How well do first-principles methods describe BaC4O4 (I4/mcm)?

Volume. Experiment gives 13.94 Å³/atom (diffraction). Calculations give 13.62 Å³/atom with HSEsol, 14 Å³/atom with DFT (r2SCAN), 13.74 Å³/atom with r2SCAN+rVV10, 14.12 Å³/atom with PBE0 and 14.14 Å³/atom with hybrid DFT (HSE06).